Ti5SiSb2 (I4/mcm, #140) was studied in PBEsol, where its calculated band-gap energy equals 0.0 eV. Within r2SCAN, Y2NiRh (Amm2, #38) is found to have an average volume per atom of 21 Å3/atom. Within r2SCAN, the (10-12) surface plane of NiAs-type MnSb (P6_3/mmc, #194) is found to have an E_vac − E_F of 4.4 eV. Within HSE06, Ca4As2S (I-42d) is found to have an average volume per atom of 25 Å3/atom. The (10-14) surface plane of TlTbSe2 (R-3m, #166) (against: GaAs) was studied in HSE06, as a correction to r²SCAN+rVV10 (remark: 4f levels left out), where its ionisation energy calculated with HSE06 equals 4.28 eV and its electron affinity (EA) from the HSE06 hybrid functional equals 2.54 eV. Within DD-r²SCANH with spin-orbit coupling, dolomite-type CaSn(BO3)2 is found to have a calculated band-gap energy of 7.8 eV. Experiment gives Te (P3121) a density of 6.24 g/cm³ (hexagonal-rhombohedral, metallic) and a cohesive energy of 2 eV per atom. trigonal Te (P3121) was studied in r²SCAN+rVV10, where its mass density equals 6.19 g/cm^3, its energy relative to the most stable decomposition products equals -2 meV/atom and its cohesive energy equals 2.51 eV atom⁻¹. Experiment gives Cs4SrSn3Se9 (R3) a volume of 34.71 Å³/atom (293 K, diffraction). Within r²SCAN+rVV10, Cs4SrSn3Se9 (R3, #146) is found to have an average volume per atom of 35 Å3/atom. VSe2I2 (C2/m) was studied in r²SCAN+rVV10, where its sliding barrier ΔE_slide equals 0.91 meV/Å^2. The (001) surface plane of La6BiS4 (Cmcm, #63) was studied in r²SCAN+rVV10, where its E_vac − E_F equals 2.9 eV. Ga substituting for Si in Ag2CdSiSe3S (Cm, #8) was studied in a hydrogen-like model (on r²SCAN+rVV10's band mass) (remark: a hydrogen-like estimate), where its acceptor transition level relative to the valence band maximum equals 0.11 eV and its deepest defect energy level (above the VBM or below the CBM, whichever is closer) equals 0.11 eV. Within r2SCAN, VNiAs (Pnma, #62) is found to have a ΔE for the lowest-energy site swap of two unlike atoms of 1.30 eV.